Computed values

Calculations on C15 LaNi2 (No. 227) with PBE yield a volume of 16.7 Å³/atom. When it is measured, the volume is 16.29 Å³/atom (diffraction). Calculations on W2CGe (No. 194) with rVV10 (remark: doubtful: it includes the strain energy of another functional's geometry) yield a formation energy of 0.25 eV/atom. With SevenNet-l3i5 (machine-learned potential), we obtain for AuPtCd2Pb2 (No. 22) (remark: without LO-TO splitting) a highest zone-center phonon of 150 cm-1. With optB88-vdW, we obtain for AlB5N6 (No. 187) (remark: doubtful: it includes the strain energy of another functional's geometry) a formation energy of -1.06 eV/atom. Calculations on Si3Sb4 (No. 176) with PET-OMAD-S (machine-learned potential) yield a shear modulus (Hill average) of 9.73 GPa, a Young's modulus (Hill average) of 26.79 GPa, an elastic constant C11 of 43.53 GPa, an elastic constant C12 of 31.34 GPa, an elastic constant C13 of 30.79 GPa and an elastic constant C33 of 51.98 GPa. Calculations on ScCuSTe (No. 25) (uniaxially strained by -1% along [001]) with PBEsol yield an energy relative to the unstrained cell of 0.381 meV/atom and a uniaxial stress, positive in tension of -0.543 GPa. Calculations on Cd4Zn3SeTe6 (No. 160) with Stillinger-Weber (force field) yield a lowest optical phonon at the zone centre (negative if imaginary) of 21.83 cm⁻¹. Calculations on cubic perovskite RbPbBr3 with PBE yield a density of 4.145 g/cm³, a mean distance to the nearest neighbour of 3.235 Å, a lattice constant a of 5.975 Å and a mean distance from the Pb site to its 6 nearest neighbours of 2.987 Å. Calculations on H2PbMoO6 (No. 148) with PET-OMAD-S (machine-learned potential) yield a volume of 9.4 Å³/atom. With PBEsol, we obtain for MgCd2SeTe2 (P3m1) (-1.6% uniaxial strain along [1-100]) (remark: doubtful) a mean electronic relative permittivity of 7.528 and a long-wavelength refractive index (mean over directions) of 2.744. Calculations on NiPd (R-3m) with LDA yield a volume of 12.4 Å³/atom. With PBE+D3(BJ), we obtain for Ti2ReMoS8 (No. 156) a magnetic moment of 0.04 μB/atom. Calculations on ScInN2 (R-3m) (-2.4% biaxial strain in the (0001) plane) with PET-OMat-S (machine-learned potential) yield a volume of 11.9 Å³/atom. Calculations on Hf3BC2 (No. 139) (at 12 gigapascals) with PBE yield a change in volume of -4.962 %. With HSE06@PBE, we obtain for S (No. 154) a theoretical smallest direct gap of 3.093 eV. Calculations on calcite CaCO3 (No. 167) (+1.6% equibiaxial strain in (0001)) with PBEsol yield a hole mass (harmonic mean over directions) of 2.541 m_e, an energy relative to the unstrained cell of 2.451 meV/atom and a mean in-plane stress, positive in tension of 2.166 GPa. Calculations on AuAgHg2 (No. 25) (-0.75% equibiaxial strain in (001)) with PBE (remark: doubtful: it includes the strain energy of another functional's geometry) yield an energy relative to the unstrained cell of 3.475 meV/atom. Calculations on HfVCN (R3m) with PET-OMat-S (machine-learned potential) (remark: without LO-TO splitting) yield a highest zone-center phonon of 659 cm-1. Calculations on ordered Si0.5Sn0.5 (No. 221) with r²SCAN (remark: doubtful: it includes the strain energy of another functional's geometry) yield a formation energy of 0.68 eV/atom. With PBE, we obtain for GaAl2AsSb2 (No. 156) (-1% equibiaxial strain in (11-20)) a strain normal to the (11-20) plane of 0.612 %. With PBE, we obtain for PbZnS2 (No. 187) (remark: doubtful: it includes the strain energy of another functional's geometry) a formation energy of -0.30 eV/atom. With PBEsol, we obtain for BaTiO3 (No. 221) (in the BaSnO3 lattice) a theoretical band gap of 1.56 eV. As measured, unstrained BaTiO3 (Pm-3m) has a band gap of 3.41 eV (thermal gap from high-temperature equilibrium conductivity (above 600 C), conductivity minimum vs PO2). Calculations on NbAl2 (No. 139) with r²SCAN yield a volume of 16.3 Å³/atom. With PBE, we obtain for Na4Cr4PAs3 (No. 25) (uniaxially strained by +0.8% along [001]) a density of states within about 0.4 eV of the Fermi level of 0.509 states/eV per atom, a spin polarisation near the Fermi level of -11.97 % and a largest spin moment on one atom of 2.283 μB.